{"compound": "Y2TaNbO8", "space_group": "P-4m2", "system": "-0.5% (100) biaxial strain", "method": "PET-MAD-S 1.6 (machine-learned potential)", "average volume per atom [Å^3/atom]": 14.6}
{"compound": "Hf2TiN3", "space_group": "C2/c", "method": "DFT (PBE)", "average DOS within approximately ±0.4 eV of the Fermi level [states/eV per atom]": 0.379, "energy per atom referenced to the Immm atomic arrangement [meV per atom]": -0.656}
{"compound": "Li4SbVO6", "space_group": "C2", "method": "DFT (PBE)", "⟨d⟩ from the V site to its 6 NNs [Å]": 2.035}
{"compound": "MgCdCo2O4", "space_group": "P3m1", "method": "DFT (PBE)", "remark": "not the ground state", "net spin moment [μB/atom]": 0.75}
{"compound": "TaSi3C4", "space_group": "P3m1", "system": "+0.8% uniaxial strain along [11-20]", "method": "GFN1-xTB (tight binding)", "average DOS within approximately ±0.4 eV of the Fermi level [states/eV per atom]": 0.262}
{"compound": "WMoTe4", "space_group": "P-6m2", "method": "rev-vdW-DF2", "electron band mass [mₑ]": 0.46}
{"compound": "LuF3", "space_group": "P-3m1", "system": "+1.5% shear strain between [1-100] and [11-20]", "method": "PBEsol+D3(BJ)", "strain energy per atom [meV per atom]": 0.563, "τ_shear [GPa]": 0.903}
{"compound": "InGa2N3", "space_group": "P63mc", "system": "-1% biaxial strain in the (0001) plane", "method": "DFT (PBE)", "electron band mass [mₑ]": 0.08}
{"compound": "In2PBr", "system": "sheet", "method": "HSE06@PBE", "calculated band gap E_g [eV]": 0.55}
{"compound": "wurtzite silicon carbide", "system": "uniaxial strain ε = -2.25% along [11-20]", "method": "GFN1-xTB (tight binding)", "directionally averaged hole effective mass (harmonic mean) [mₑ]": 1.060, "strain energy per atom [meV per atom]": 6.469, "σ (uniaxial, tension positive) [GPa]": -8.173, "expt.": "unstrained SiC (4H, P63mc): hole mass = 1 m_e (300 K)"}
{"compound": "Ti3NbO8", "space_group": "P2/m", "system": "+1.5% (100) biaxial strain", "method": "rVV10", "strain energy per atom [meV per atom]": 4.312, "mean in-plane stress (negative in compression) [GPa]": 3.857}
{"compound": "Sb2SeTe2", "space_group": "R3m", "system": "uniaxial strain ε = -0.5% along [1-100]", "method": "PBE+D3(BJ)", "average volume per atom [Å^3/atom]": 29.5, "expt.": "unstrained Sb2SeTe2 (R-3m): volume = 30.32 Å³/atom (302 K, diffraction)"}